Simulation summary

Crystal; Symmetry; System; Functional; Remark; Result; measured
W3VCN3; P-6m2, #187; -; PBEsol; -; formation energy -0.62 eV/atom; -
Cu3MnNi4; Fmm2, #42; -; AM05; doubtful: it includes the strain energy of another functional's geometry; formation energy 0.05 eV/atom; -
aluminum vanadate; F-43m, #216; -; LC-ωPBE; -; calculated smallest direct gap 10.88 eV; -
hexagonal lanthanum oxide; -; uniaxially strained by +1.5% along [11-20]; PBEsol; -; volume 16.0 Å³/atom; unstrained La2O3 (Ia-3): volume 18.62 Å³/atom (diffraction)
ordered Mo0.75W0.25O2; Pm-3m, #221; -; optB88-vdW; doubtful: a missing or small moment may come from starting with too little spin, or none; magnetic moment 0.50 μB/atom; -
Hg3K6O; C2/m, #12; pressure: 3 GPa; HSE06; doubtful: it relaxed to a cell whose proportions differ from the given one's by over 8%; density of states within about 0.2 eV of the Fermi level 0.418 states/eV per atom; -
Sr2MnO3; Immm; -1% uniaxial strain along [010]; r²SCAN; -; magnetic moment 0.58 μB/atom; -
Sc3Mn2Pd; P4/mmm; -; SevenNet-0 (machine-learned potential); doubtful: it relaxed to a cell whose proportions differ from the given one's by over 8%; volume 17.1 Å³/atom; -